We ran r2SCAN on FeMg₂Al₃Ga₃ (P6̄2m) and found that its mean density of states in a window of roughly ±0.2 eV centred on EF is 0.478 states/eV per atom. When Cr2TiW2N5 (P-6m2) (P-6m2 order with 0% unlike pairs) is calculated with PBEsol, the heat of formation is -0.78 eV atom⁻¹. We ran PBEsol+DMFT on SrMgPd₂Si₂ (P3̄m1) and found that its largest lasting magnetic moment of any d shell in the paramagnetic regime is 0.004 μ_B, its maximum short-time (τ = 0) d-shell moment is 0.671 μ_B and its quasiparticle mass renormalization is 1.005. We ran r2SCAN+D3(BJ) on C2H8N4O3 (P21/c) (at 2 GPa) and found that its average volume per atom is 7.7 A^3/atom. Measurements on C2H8N4O3 (P21/c) at ambient pressure find a volume of 8.65 Å³/atom (293 K, diffraction). When Ta₃Ru₄Zn (R3̄m) (on the lattice of V3Ru4Zn) is calculated with PET-OMat-S (machine-learned potential), the elastic constant C44 is 115.8 GPa, the Poisson's ratio (Hill) is 0.350, the polycrystalline longitudinal sound velocity is 6.193 km s⁻¹, the polycrystalline shear wave velocity is 2.975 km s⁻¹ and the Debye temperature derived from elastic moduli is 417.4 K. When ordered ZnSn₀.₅Ge₀.₅As₂ (Ama2) is calculated with PBEsol, the mean density of states in a window of roughly ±0.4 eV centred on EF is 0.130 states/eV per atom. We ran r2SCAN+rVV10 on MnPdPtO₆ (P3̄1c) and found that its electron effective mass is 1.07 mₑ. We ran r2SCAN+SOC on Ti₂GaC (R3m) and found that its mean density of states in a window of roughly ±0.2 eV centred on EF is 0.293 states/eV per atom and its average band velocity magnitude at EF is 4.759 10⁵ m/s. We ran HSE06 on Ca2Ni2O5 (P4/mmm) and found that its heat of formation is -1.76 eV atom⁻¹. We ran r2SCAN on RbMgCuTe₂ (I4̄m2) and found that its arithmetic mean of the Voigt and Reuss shear moduli is 12.91 GPa, its Young's modulus (Voigt–Reuss–Hill average) is 33.04 GPa, its elastic constant C11 is 60.51 GPa, its elastic constant C12 is 8.26 GPa and its elastic constant C13 is 13.29 GPa. When InAl₅As₃Sb₃ (P3m1) is calculated with r2SCAN, the bulk modulus B0 is 61 GPa. We ran r2SCAN on ZrRhAl₅ (P4/mmm) and found that its elastic constant C33 is 251.7 GPa, its elastic constant C44 is 76.56 GPa, its Poisson's ratio (Hill) is 0.233, its polycrystalline longitudinal sound velocity is 7.045 km s⁻¹, its polycrystalline shear wave velocity is 4.159 km s⁻¹ and its Debye temperature derived from elastic moduli is 535.5 K.